First-principles data

At the DFT (PBEsol) level, the gadolinium ruthenium iron silicide Gd2Ru3Fe3Si4 (space group P2/m, No. 10) (remark: doubtful) shows a mean atomic volume of 14.8 Å3/atom.
According to DFT (PBEsol), L10 CoNi (space group P4/mmm) has a mean atomic volume of 10.4 Å3/atom.
At the DFT (PBEsol) level, wurtzite CdO (under biaxial strain of +2% in the (0001) plane) (remark: without LO-TO splitting) shows a highest optical phonon frequency at Γ of 398 cm-1. When unstrained CdO (rocksalt, Fm-3m) is measured, the highest zone-centre phonon is 262 cm⁻¹ (infrared measurements).
At the MS2 level, the tantalum niobium carbide TaNbC2 (space group C2, No. 5) (remark: doubtful: it includes the strain energy of another functional's geometry) shows a configurational energy (C2/m ordering taken as zero) of 0.212 meV/atom.